{"formula": "NiAs-type ZrTe", "sg": "P63/mmc", "xc": "PET-OMAD-S (machine-learned potential)", "volume [Å³ per atom]": 23.3, "observed": "volume 22.49 Å³/atom (diffraction)"}
{"formula": "HgCd5S3Te3", "sg": "Cm, No. 8", "xc": "HSE06", "volume [Å³ per atom]": 30.2}
{"formula": "Si", "sg": "Pm-3m", "case": "+1.5% biaxial strain in the (001) plane", "xc": "optB88-vdW", "remark": "doubtful: the k-mesh, or the interpolation on it, may be too coarse", "volume [Å³ per atom]": 17.6, "observed": "unstrained Si (Fd-3m): volume 20.02 Å³/atom (298 K, diffraction)"}
{"formula": "NaUSe4", "sg": "R-3m", "xc": "LDA", "volume [Å³ per atom]": 23.9}
{"formula": "Mo3TiSi8", "sg": "Pm, No. 6", "xc": "PET-MAD-S 1.6 (machine-learned potential)", "volume [Å³ per atom]": 14.2}
{"formula": "Ga2ZnSiO6", "sg": "P-6m2, No. 187", "xc": "r2SCAN+D3(BJ)", "volume [Å³ per atom]": 10.3}
{"formula": "ZnPt4Hf2Mg", "sg": "R-3m, No. 166", "case": "+1.2% uniaxial strain along [0001]", "xc": "PBEsol", "volume [Å³ per atom]": 16.5}
{"formula": "SnSi3S8", "sg": "C2, No. 5", "xc": "r2SCAN", "volume [Å³ per atom]": 24.0}
{"formula": "Al5Ni2Ru3", "sg": "P2/m, No. 10", "case": "-0.75% biaxial strain in the (001) plane", "xc": "MACE-MPA-0 (machine-learned potential)", "volume [Å³ per atom]": 12.9}
{"formula": "Cu2Y2Li", "sg": "P4/mbm, No. 127", "case": "at 8 GPa", "xc": "PET-MAD-S 1.6 (machine-learned potential)", "volume [Å³ per atom]": 18.9}
{"formula": "In2Al2PAsSb2", "sg": "Amm2, No. 38", "xc": "PBEsol", "volume [Å³ per atom]": 27.7}
{"formula": "InMo3O9", "sg": "P6mm, No. 183", "xc": "PBEsol", "volume [Å³ per atom]": 14.1}
{"formula": "Sb2Ga2SSe5", "sg": "Cm", "case": "+1.5% uniaxial strain along [001]", "xc": "r2SCAN+D3(BJ)", "volume [Å³ per atom]": 24.5}
{"formula": "Pt2PdSb2", "sg": "R-3m, No. 166", "case": "+2% uniaxial strain along [11-20]", "xc": "SG4", "volume [Å³ per atom]": 19.4}
{"formula": "Na3ClI2", "sg": "Imm2, No. 44", "xc": "MACE-MPA-0 (machine-learned potential)", "remark": "doubtful: it relaxed to a cell whose proportions differ from the given one's by over 8%", "volume [Å³ per atom]": 39.4}
{"formula": "MnS2 (manganese disulfide)", "sg": "P-3m1, No. 164", "case": "+1.2% biaxial strain in the (0001) plane", "xc": "LDA", "volume [Å³ per atom]": 15.2, "observed": "unstrained MnS2 (Pa-3): volume 18.76 Å³/atom (diffraction)"}